Calculated properties

[DFT (PBEsol)] AgCuHgGeSe4 (Ama2), +2.4% uniaxial strain along [100]: D(E) averaged from about 0.4 eV below to about 0.4 eV above EF = 0.416 states/eV per atom, E(ε) − E(0) = 1.945 meV atom⁻¹, tension-positive uniaxial stress = 1.163 GPa
[r²SCAN+rVV10] Ta2WVSe8 (P3m1, No. 156), constrained to the Ta2WVS8 lattice (remark: doubtful: the cells may be in different spin or electronic states, so their differences needn't come from the stated change): D(E) averaged from about 0.4 eV below to about 0.4 eV above EF = 0.323 states/eV per atom, spin polarisation of the electronic states near the Fermi level = -13.27 %
[rev-vdW-DF2] VSe5 (Cmcm), spins alternating (001) planes (remark: doubtful): D(E) averaged from about 0.4 eV below to about 0.4 eV above EF = 0.311 states/eV per atom
[optB88-vdW] Ca3La6BC2Ge3 (C2/m, No. 12): D(E) averaged from about 0.4 eV below to about 0.4 eV above EF = 0.477 states/eV per atom
[r2SCAN meta-GGA] Ni2In-type Mn2Sn, antiferromagnetic order between adjacent (11-20) planes: D(E) averaged from about 0.4 eV below to about 0.4 eV above EF = 0.525 states/eV per atom, highest spin moment of any atom = 3.891 Bohr magnetons, E − EFM (FM-initialized reference) = -44.88 meV per Mn atom
[r2SCAN meta-GGA] Pd5Ni7 (Cmmm, No. 65), constrained to the Co5Ni7 lattice: D(E) averaged from about 0.4 eV below to about 0.4 eV above EF = 1.050 states/eV per atom, spin polarisation of the electronic states near the Fermi level = -69.04 %, arithmetic mean of the Voigt and Reuss shear moduli = 128.0 GPa, modulus of elasticity (Hill average) = 349.7 GPa, highest spin moment of any atom = 0.846 Bohr magnetons, ν (Hill average) = 0.366
[r2SCAN meta-GGA] TaPtSi (Pnma, No. 62), +1.5% biaxial (001) strain at constant perpendicular cell length: D(E) averaged from about 0.4 eV below to about 0.4 eV above EF = 0.486 states/eV per atom, average in-plane stress (tensile positive) = 7.367 GPa
[r2SCAN meta-GGA] P (Pa-3), at 4.5 GPa (remark: doubtful): D(E) averaged from about 0.4 eV below to about 0.4 eV above EF = 0.311 states/eV per atom
[DFT-LDA] Ni2In (Pnma, No. 62): D(E) averaged from about 0.4 eV below to about 0.4 eV above EF = 0.792 states/eV per atom
[r²SCAN+rVV10] Ta3W6Mo2 (C2/m, No. 12): D(E) averaged from about 0.4 eV below to about 0.4 eV above EF = 0.417 states/eV per atom
[r2SCAN meta-GGA] LaCoNb2O7Br (P4/mmm, No. 123), +0.75% equibiaxial strain in (001): D(E) averaged from about 0.4 eV below to about 0.4 eV above EF = 0.242 states/eV per atom, spin polarisation of the electronic states near the Fermi level = -95.65 %, highest spin moment of any atom = 2.639 Bohr magnetons, E(ε) − E(0) = 0.981 meV atom⁻¹, average in-plane stress (tensile positive) = 1.592 GPa
[DFT (PBEsol)] SnPTe3 (Pm), Pm order with 67% unlike pairs: D(E) averaged from about 0.4 eV below to about 0.4 eV above EF = 0.342 states/eV per atom
[r2SCAN meta-GGA] ordered Sn3.5Si0.5Pb3 (R3m, No. 160): D(E) averaged from about 0.4 eV below to about 0.4 eV above EF = 0.185 states/eV per atom
[r2SCAN meta-GGA] ordered RuSi0.5Ge0.5 (Fm-3m, No. 225): D(E) averaged from about 0.4 eV below to about 0.4 eV above EF = 0.192 states/eV per atom, energy per atom referenced to the P-3m1 atomic arrangement = 14.02 meV atom⁻¹
[HSE06 hybrid DFT] WSn2S4Se2 (P-1, No. 2), C2/m atomic arrangement: D(E) averaged from about 0.4 eV below to about 0.4 eV above EF = 0.298 states/eV per atom
[DFT-LDA] Cu5Al6 (Immm, No. 71): D(E) averaged from about 0.4 eV below to about 0.4 eV above EF = 0.272 states/eV per atom
[DFT (PBEsol)] tetragonal spinel ZnV2O4, +1% equibiaxial strain in (100): D(E) averaged from about 0.4 eV below to about 0.4 eV above EF = 0.629 states/eV per atom, highest spin moment of any atom = 1.560 Bohr magnetons, E(ε) − E(0) = 1.796 meV atom⁻¹, average in-plane stress (tensile positive) = 3.013 GPa; vs lab value: unstrained ZnV2O4 (I41/amd): ordered moment = 0.65 μB (for V, 1.8 K, neutron powder diffraction)
[EV93] Zn3N2 (C2/m, No. 12): D(E) averaged from about 0.4 eV below to about 0.4 eV above EF = 0.035 states/eV per atom
[r²SCAN+rVV10] Sr3MnFeO7 (Cmcm, No. 63) (remark: not the ground state): D(E) averaged from about 0.4 eV below to about 0.4 eV above EF = 0.089 states/eV per atom, spin polarisation of the electronic states near the Fermi level = 86.27 %, highest spin moment of any atom = 3.188 Bohr magnetons
[r2SCAN meta-GGA] HfPt6Ag (Cmmm, No. 65), Cmmm atomic arrangement: D(E) averaged from about 0.4 eV below to about 0.4 eV above EF = 0.771 states/eV per atom, energy per atom referenced to the P4/mmm atomic arrangement = 32.52 meV atom⁻¹
[DFT-LDA] TiRhCoGa (I-4m2): D(E) averaged from about 0.4 eV below to about 0.4 eV above EF = 0.765 states/eV per atom, highest spin moment of any atom = 0.636 Bohr magnetons
[r²SCAN+rVV10] ordered W0.75Mo0.25SeTe (Pm, No. 6), +1.5% equibiaxial strain in (001): D(E) averaged from about 0.4 eV below to about 0.4 eV above EF = 0.260 states/eV per atom
[r²SCAN-L] TaTiIr10 (Pmmm, No. 47): D(E) averaged from about 0.4 eV below to about 0.4 eV above EF = 0.760 states/eV per atom
[DFT (PBEsol)] V3Zn (Pm-3m), spins ferromagnetic: D(E) averaged from about 0.4 eV below to about 0.4 eV above EF = 1.256 states/eV per atom, spin polarisation of the electronic states near the Fermi level = -1.13 %, highest spin moment of any atom = 0.144 Bohr magnetons